PBEsol predicts that orthorhombic VNiCu (Imm2) (ε_[001] = -3%, uniaxial) has an average volume per atom of 11.2 A^3/atom.
PET-MAD-S 1.6 (machine-learned potential) gives 4H-barium ruthenate (P6_3/mmc) an average volume per atom of 13.4 A^3/atom. In the lab, BaRuO3 (R-3m) shows a volume of 13.78 Å³/atom (diffraction).
PET-MAD-S 1.6 (machine-learned potential) gives monoclinic SnCdGe2N4 (Cm) an average volume per atom of 13.6 A^3/atom.
PBEsol predicts that orthorhombic Ru5Pt (Pmmn) (under biaxial strain of -0.75% in the (001) plane) has an average volume per atom of 13.4 A^3/atom.
LDA predicts that orthorhombic FeSe (iron(II) selenide) (Cmme) (under biaxial strain of +1.2% in the (001) plane) has an average volume per atom of 17.9 A^3/atom. In experiments on unstrained FeSe (P4/nmm), the volume is 19.65 Å³/atom (293 K, diffraction).
PBEsol gives orthorhombic Na2OsCl3Br3 (Fmm2) an average volume per atom of 27.3 A^3/atom.
PBE+D3(BJ) predicts that trigonal ZrSSe (P3m1) has an average volume per atom of 23.3 A^3/atom.
SevenNet-0 (machine-learned potential) gives rhombohedral Al2B3N5 (R3m) (ε_[0001] = +3%, uniaxial) an average volume per atom of 7.9 A^3/atom.
MACE-MPA-0 (machine-learned potential) predicts that tetragonal La2NiVO6 (P4/mmm) has an average volume per atom of 12.1 A^3/atom.
PBE predicts that tetragonal Sr2HfTiO6 (P4/mmm) has an average volume per atom of 13.2 A^3/atom.
PBEsol gives orthorhombic In3PSb2 (Imm2) (ε_[100] = -0.75%, uniaxial) an average volume per atom of 31.2 A^3/atom.
PBE predicts that hexagonal Ti3Co2Si3 (P6_3/mcm) has an average volume per atom of 13.2 A^3/atom.
GFN1-xTB (tight binding) gives trigonal SiGe (P3m1) an average volume per atom of 23.0 A^3/atom.
PET-MAD-S 1.6 (machine-learned potential) gives monoclinic Nb3WO8 (P2/m) (ε_[010] = -2%, uniaxial) an average volume per atom of 11.5 A^3/atom.
PBEsol gives TiCoSi (P-62m) (+2% uniaxial strain along [1-100]) an average volume per atom of 12.7 A^3/atom.
LDA gives monoclinic Ru2CoPtSi8 (P2/m) an average volume per atom of 14.3 A^3/atom.
rev-vdW-DF2 gives trigonal TaNbAl10 (P312) an average volume per atom of 16.2 A^3/atom.
TPSS gives B2 rhodium aluminide an average volume per atom of 13.3 A^3/atom.
MACE-MPA-0 (machine-learned potential) gives orthorhombic Cs5Cl3Br2 (Cmmm) (ε_[010] = +1%, uniaxial) an average volume per atom of 39.2 A^3/atom.
PBE gives PdNiZn2 (P4/mmm) an average volume per atom of 13.3 A^3/atom.
PBEsol predicts that monoclinic Ge3Sb2S3Te3 (Cm) (under biaxial strain of -0.75% in the (100) plane) has an average volume per atom of 25.6 A^3/atom.
MACE-MPA-0 (machine-learned potential) predicts that orthorhombic Pb2TiSnO6 (Amm2) has an average volume per atom of 13.8 A^3/atom.
PBE predicts that orthorhombic GeSiO4 (Ima2) (at p = 6 GPa) has an average volume per atom of 15.3 A^3/atom.
SevenNet-0+D3(BJ) (machine-learned potential) gives GaSBr (Pmmn) (-1.2% uniaxial strain along [010]) an average volume per atom of 23.4 A^3/atom.
PBEsol gives monoclinic ZrTiN2 (Cm) an average volume per atom of 10.7 A^3/atom.
CHGNet 0.3.0 (machine-learned potential) predicts that rhombohedral Al2O3 (aluminum oxide) (R-3) has an average volume per atom of 9.2 A^3/atom. Experiment gives Al2O3 (R-3c) a volume of 8.50 Å³/atom (diffraction).
r²SCAN+rVV10 gives tetragonal Hf3ZrO8 (I-42m) an average volume per atom of 11.0 A^3/atom.
SevenNet-l3i5+D3(BJ) (machine-learned potential) predicts that trigonal CdZnS2 (P3m1) has an average volume per atom of 22.3 A^3/atom.
PBE predicts that rhombohedral LaCeH6 (R-3m) has an average volume per atom of 10.4 A^3/atom.
PBE predicts that orthorhombic NbW2Mo (Pmmm) (under biaxial strain of -1.5% in the (001) plane) has an average volume per atom of 16.2 A^3/atom.
PET-OMAD-S (machine-learned potential) gives monoclinic Ba2LaNbO6 (C2/m) an average volume per atom of 16.1 A^3/atom. Experimentally, it has a volume of 15.61 Å³/atom (300 K, diffraction).
MACE-MPA-0 (machine-learned potential) gives D022 titanium trialuminide (I4/mmm) an average volume per atom of 15.6 A^3/atom.